First-principles data

## MnFeInGa [Pmmm], -1% biaxial strain in the (010) plane
LDA results
electronic DOS in a window of about ±0.2 eV centered on the Fermi energy: 0.693 states/eV per atom
mean magnitude of the group velocity on the Fermi surface: 3.697 10⁵ m/s
spin polarization P close to the Fermi level: -24.89 %
maximum spin magnetic moment on a single atom: 3.386 μB

## Be<sub>2</sub>Cd<sub>2</sub>STe<sub>3</sub> [P3m1]
HSE06 results
computed smallest direct gap: 1.219 eV

## Sc<sub>2</sub>C [I4<sub>1</sub>/amd], on the lattice of Sc2O
r2SCAN results
computed band gap E<sub>g</sub>: 0.00 eV

## Mg5VO6 [C2/m]
PBEsol+SOC results
total magnetic moment per atom: 0.25 μB per atom

## AlInCu<sub>2</sub>OSe<sub>3</sub> [P1]
r2SCAN results
remark: without LO-TO splitting
highest Γ-point phonon frequency: 671 cm^-1

## CuAu I
optB88-vdW results
volume: 15.1 Å³/atom
experimental value: volume = 14.39 Å³/atom (diffraction)

## fluorite-type Sn<sub>2</sub>Pt, -1% biaxial strain in the (111) plane
r2SCAN results
electronic DOS in a window of about ±0.2 eV centered on the Fermi energy: 0.316 states/eV per atom
mean magnitude of the group velocity on the Fermi surface: 9.160 10⁵ m/s
energy relative to the unstrained structure: 1.372 meV atom⁻¹
mean in-plane stress (negative in compression): -0.942 GPa

## TiCu<sub>4</sub>Te<sub>4</sub> [I-42m]
PET-OMAD-S (machine-learned potential) results
volume: 23.2 Å³/atom

## MoTiCSi [Pmm2]
vdW-DF2 results
volume: 14.3 Å³/atom

## NbSc<sub>2</sub>LiO<sub>6</sub> [R3], +3% biaxial strain in the (0001) plane
MACE-MPA-0 (machine-learned potential) results
volume: 12.5 Å³/atom

## Au<sub>2</sub>Ru<sub>3</sub>OsSc<sub>6</sub> [I4mm]
PET-OMAD-S (machine-learned potential) results
enthalpy of formation: -0.66 eV atom⁻¹

## FeGa [Pm-3m]
HSE06 results
remark: doubtful: the run may have ended in a false, metastable or unconverged electronic or spin state
electronic DOS in a window of about ±0.2 eV centered on the Fermi energy: 0.653 states/eV per atom
spin polarization P close to the Fermi level: -63.35 %
elastic tensor component C<sub>11</sub>: -347.4 GPa
elastic tensor component C<sub>12</sub>: 253.1 GPa
elastic tensor component C<sub>44</sub>: -373.0 GPa
maximum spin magnetic moment on a single atom: 3.091 μB

## B2 RuV [Pm-3m], +3% uniaxial strain along [111]
PBEsol results
electronic DOS in a window of about ±0.2 eV centered on the Fermi energy: 1.629 states/eV per atom
mean magnitude of the group velocity on the Fermi surface: 2.977 10⁵ m/s
energy relative to the unstrained structure: 9.556 meV atom⁻¹
axial stress under uniaxial loading (tensile positive): 7.829 GPa

## NiCN<sub>2</sub> [P-6m2], at 4 GPa
r2SCAN results
volume: 9.6 Å³/atom
experimental value: NiCN2 (P63/mmc) at ambient pressure: volume = 9.98 Å³/atom (293 K, diffraction)

## GaSrBaGe [Amm2]
r2SCAN results
remark: doubtful
electrical resistivity at 300 K: 106.9 μΩ cm

## V2CuS4 [Imm2], at 10 GPa
HSE06 results
volume: 14.8 Å³/atom